Task: estimate the DFT-PBEsol result for GaAlS3 in Cc (-1.5% biaxial strain in the (001) plane) (remark: doubtful).
Answer: hole effective mass (harmonic mean over directions) 0.836 m_0

Q: What does MACE-MPA-0 (machine-learned potential) give for GaAlN2 in I41/amd?
A: The atomic volume is 9 A^3/atom.

Q: What does RPBE give for Sr2ZrSnO6 in P4/mbm?
A: The calculated band-gap energy is 2.7 eV.

Task: estimate the DFT (LDA) result for Zn2GaIn3O8 in Cm.
Answer: heat of formation -1.8 eV per atom

Q: What does DFT-PBE give for Co2NiSi6 in I4/mmm?
A: The atomic volume is 13 A^3/atom.

Q: What does RPBE give for Ni6Al7In2 in R3 (+2.4% uniaxial strain along [1-100])?
A: The average DOS within approximately ±0.4 eV of the Fermi level is 0.306 states/eV per atom.

Q: What does DFT-PBE give for SnTiN2 in Ima2?
A: The me* is 0.50 m_0.

In experiments on unstrained SnSb (alloy, R-3m), the band gap is 0 eV (metallic, no gap).
Task: estimate the LDA (VWN) result for NaCl-type tin antimonide (+2.4% biaxial strain in the (001) plane, other dimensions held).
Answer: calculated band-gap energy 0.0 eV

Q: What does DFT-PBEsol give for ordered NiP0.5As0.5 in C2/m?
A: The electronic density of states at the Fermi level N(EF) is 0.435 states/eV per atom.

Task: estimate the TPSS result for MnRhCd2 in Fm-3m (at 6 GPa).
Answer: average DOS within approximately ±0.2 eV of the Fermi level 0.613 states/eV per atom, average Fermi velocity 5.107 10⁵ m/s, spin polarization near the Fermi level -25.69 % and largest on-site spin moment 3.915 μ_B

Q: What does DFT-PBEsol give for Ti4CN3 in C2/m (+0.8% uniaxial strain along [100])?
A: The maximum first-shell Ti–neighbour separation r_max is 2.133 Å and the avg. transverse strain εT is -0.183 %.

Task: estimate the DFT-PBE result for RbSrLaTeO6 in F-43m (+0.8% biaxial strain in the (111) plane) (remark: doubtful: the cells may differ in a second way, such as a distortion that only some of them made, so their differences needn't come from the stated change).
Answer: ΔE vs. the undeformed cell -2.113 meV/atom and mean biaxial stress (tension positive) 0.070 GPa

When PbTiO3 (P4mm) is measured, the volume is 12.67 Å³/atom (158 K, diffraction).
Q: What does WC give for cubic perovskite lead(II) titanate?
A: The atomic volume is 12 A^3/atom.

Task: estimate the DFT-PBEsol result for ordered PbZnSe1.5Te0.5 in Pm (on the lattice of Cd2Zn2Se3Te) (remark: doubtful: the gap is so narrow that the bands may be crossed or inverted).
Answer: calculated band-gap energy 0.1 eV

Q: What does DFT (LDA) give for ordered LiTa0.5Nb0.5O3 in R3?
A: The calculated band-gap energy is 3.4 eV.

Q: What does LAK give for Pb2HgH6 in I4/mmm (remark: doubtful: it includes the strain energy of another functional's geometry)?
A: The heat of formation is 0.5 eV per atom.

Q: What does Tersoff (force field) give for 2H-Si0.5Ge0.5 (+3.6% biaxial strain in the (0001) plane)?
A: The lowest Γ-point phonon frequency excluding acoustic modes (imaginary reported as negative) is 117.0 cm^-1.

Q: What does r2SCAN+D4 give for NaGaO2 (sodium metagallate) in P3m1?
A: The heat of formation is -1.8 eV per atom.

Task: estimate the DFT-r2SCAN result for TlGeI3 in R3m.
Answer: hole effective mass (harmonic mean over directions) 0.191 m_0

Task: estimate the DFT-HSE06 result for PbCaHf2O6 in P4/mmm.
Answer: calculated band-gap energy 4.3 eV

Task: estimate the DFT-r2SCAN result for InGa3Al2N6 in Pm (+1% uniaxial strain along [010]).
Answer: maximum first-shell Al–neighbour separation r_max 1.942 Å and avg. transverse strain εT -0.258 %

Q: What does GFN1-xTB (tight binding) give for MoZrSe4 in P-6m2 (+1% biaxial strain in the (0001) plane) (remark: doubtful: it relaxed to a cell whose proportions differ from the given one's by over 8%)?
A: The atomic volume is 22 A^3/atom.

Task: estimate the SevenNet-l3i5 (machine-learned potential) result for Ba3ZrSn2O9 in P4/mmm.
Answer: B0 143 GPa

Task: estimate the DFT-HSE06 result for an ultrathin sheet of ScInS3 (on the lattice of ScInSe3).
Answer: calculated lowest direct band-gap energy E_dir 1.815 eV

Q: What does PET-OMAD-S (machine-learned potential) give for ordered Au3Sn0.5Ge0.5 in Pmm2?
A: The shear modulus (VRH average) is 18.92 GPa, the isotropic Young's modulus in the Voigt–Reuss–Hill (VRH) scheme is 54.05 GPa, the Poisson's ratio from the Hill-averaged bulk and shear moduli is 0.428, the longitudinal sound speed in the polycrystalline material is 3.070 km/s, the shear sound speed (polycrystalline) is 1.087 km/s and the Debye temperature from elastic wave velocities is 140.8 K.

Task: estimate the PBE+D3 result for ordered Hg0.5Mg0.5Se0.5Te0.5 in R3m.
Answer: calculated band-gap energy 0.0 eV

Task: estimate the PET-OMat-S (machine-learned potential) result for LuN in Fm-3m (+1.6% biaxial strain in the (001) plane, other dimensions held).
Answer: ΔE vs. the undeformed cell 8.414 meV/atom and mean biaxial stress (tension positive) 6.108 GPa

Task: estimate the DFT-PBEsol result for Mn5Co4Pd in P4/m.
Answer: net magnetization 2.1 μ_B/atom

Task: estimate the PET-OMat-S (machine-learned potential) result for YRu3SnSi in P-6m2.
Answer: atomic volume 18 A^3/atom

Q: What does DFT-r2SCAN give for LiLaHfTiO6 in F-43m?
A: The atomic volume is 12 A^3/atom.

Q: What does DFT-PBE give for ordered InP0.6As0.4 in R3m?
A: The B0 is 54 GPa.

Task: estimate the DFT-PBE result for WMo3O12 in Pm (+1.5% biaxial strain in the (001) plane).
Answer: hole effective mass (harmonic mean over directions) 1.823 m_0